Computed values

ordered Ga<sub>0.8</sub>Al<sub>0.2</sub>P [Imm2, no. 44] (biaxially strained by -2.4% in the (001) plane) was studied in GFN1-xTB (tight binding), where its elastic strain energy equals 9.062 meV atom⁻¹ and its average in-plane normal stress (+ tensile, − compressive) equals -2.801 GPa.

Within PET-OMat-S (machine-learned potential), Sn3C2Ge [P3m1] is found to have an atomic volume of 20.3 A^3/atom.

ordered Ga<sub>0.5</sub>Al<sub>0.5</sub>Sb [P3m1, no. 156] (-1.5% strain applied along the [11-20] axis) was studied in PBEsol, where its calculated electronic band gap equals 0.25 eV.

anti-CdCl2-type Cs<sub>2</sub>O [R-3m, no. 166] (biaxially strained by +1.2% in the (0001) plane) was studied in HSE06@PBE, where its calculated electronic band gap equals 2.27 eV. As measured, unstrained Cs2O (R-3m) has an optical gap of 1.65 eV (an indirect edge, at 4.2 K, by optical absorption).

Fe<sub>2</sub>RuPd<sub>2</sub>Ni<sub>3</sub> [Pmm2, no. 25] (biaxially strained by +0.75% in the (010) plane) was studied in PBE, where its atomic volume equals 12.9 A^3/atom.

CaSnHfTiO<sub>6</sub> [F-43m, no. 216] (keeping the SrSnHfTiO<sub>6</sub> lattice) was studied in PBEsol, where its average nearest-neighbor distance ⟨d<sub>NN</sub>⟩ equals 2.132 Å and its mean bond length between the Ca site and its 12 nearest neighbours equals 2.825 Å.

cubic SrSnO3 [Pm-3m] was studied in SevenNet-l3i5 (machine-learned potential), where its E − E(Pnma) equals 46.83 meV atom⁻¹.

Within r²SCAN0, wurtzite CdTe (+0.5% strain applied along the [1-100] axis) is found to have a calculated electronic band gap of 2.60 eV. In the lab, CdTe (P63mc) shows a band gap of 1.47 eV (film, UV-Vis absorption).

Co<sub>2</sub>PtNi<sub>9</sub> [P4/mmm, no. 123] was studied in PET-OMat-S (machine-learned potential), where its G<sub>Hill</sub> equals 91.86 GPa, its polycrystalline Young's modulus (Hill) equals 238.6 GPa, its second-order elastic constant C<sub>11</sub> equals 273.6 GPa, its second-order elastic constant C<sub>12</sub> equals 156.6 GPa, its second-order elastic constant C<sub>13</sub> equals 161.2 GPa and its second-order elastic constant C<sub>33</sub> equals 272.6 GPa.

Y<sub>2</sub>Bi<sub>2</sub>AsCl [P3m1, no. 156] was studied in r²SCAN+D3(BJ), where its near-Fermi-level density of states (DOS, window half-width ≈ 0.4 eV) equals 0.656 states/eV per atom.

Within PBEsol, Mn2AlSb3 [P-6m2] (at 9 GPa) (remark: doubtful) is found to have a near-Fermi-level density of states (DOS, window half-width ≈ 0.2 eV) of 0.556 states/eV per atom.

Within r²SCANh, CrGeTe<sub>3</sub> [R-3, no. 148] (keeping the CrSiTe<sub>3</sub> lattice) is found to have a calculated electronic band gap of 0.79 eV. As measured, unstrained CrGeTe3 (R-3) has a band gap of 0.6 eV (indirect, approximate).

Within Stillinger-Weber (force field), ordered Hg<sub>0.8</sub>Zn<sub>0.2</sub>Te [I-4m2, no. 119] (biaxially strained by +0.75% in the (110) plane) is found to have an atomic volume of 32.7 A^3/atom.

Within PET-OMat-S (machine-learned potential), Bi3Sb [Pm] is found to have a G<sub>Hill</sub> of 14.22 GPa, a polycrystalline Young's modulus (Hill) of 38.78 GPa, a Voigt-Reuss-Hill Poisson ratio ν<sub>VRH</sub> of 0.364, a polycrystalline longitudinal sound velocity of 2.760 km/s, a polycrystalline transverse sound velocity of 1.276 km/s and an elastic Debye temperature θ<sub>D</sub> of 130.1 K.

Within PET-OMat-S (machine-learned potential), VCo<sub>3</sub>N [Pm-3m, no. 221] (biaxially strained by +1% in the (001) plane) is found to have an atomic volume of 10.8 A^3/atom.

MnZn [Pm-3m, no. 221] was studied in PW91, where its atomic volume equals 13.3 A^3/atom. Experimentally, it has a volume of 14.47 Å³/atom (diffraction).